tetragonal ZrOS (space group P4/nmm), -3% uniaxial strain along [110], other dimensions held by PBE0 → calculated smallest direct gap 2.074 eV
HgBr (space group I4/mmm), +1.6% uniaxial strain along [100] by HSE06@PBE → calculated smallest direct gap 3.353 eV
orthorhombic AlAs2In2Sb (space group Imm2), ε_[001] = +1%, uniaxial by PBEsol+D3(BJ) (remark: doubtful: the gap is so narrow that the bands may be crossed or inverted) → calculated smallest direct gap 0.074 eV
monoclinic MgO2Zn (space group Pm), (010) biaxial strain, ε = +2% by HSE06@PBE → calculated smallest direct gap 3.271 eV; vs observed: MgO2Zn (alloy, P63mc): band gap = 4.5 eV (film)